Task: estimate the MACE-MPA-0 (machine-learned potential) result for trisilver arsenate (Ag₃AsO₄) (R3c, no. 161) (+1% uniaxial strain along [11-20]).
Answer: volume per atom 16 Å³ per atom
Experiment gives unstrained Ag3AsO4 (P-43n) a volume of 14.31 Å³/atom (diffraction).

Q: What does HSE06 give for C1b MnPtSn?
A: The total magnetic moment per atom is 1.4 μB per atom.
Experimentally, it has a saturation moment per atom of 1.17 μB (ground state).

Q: What does PET-OMat-S (machine-learned potential) give for Ba₂CoLaO₆ (Fm3̄m, no. 225) (+1% biaxial strain in the (001) plane)?
A: The strain-induced change in total energy is 1.336 meV per atom and the mean in-plane stress (negative in compression) is 1.220 GPa.

Task: estimate the r²SCAN result for Ruddlesden-Popper Ba2SnO4 (I4/mmm).
Answer: shear modulus (VRH average) 55.93 GPa, Hill-averaged Young's modulus 143.5 GPa, C11 197.5 GPa, C12 56.51 GPa and C13 71.17 GPa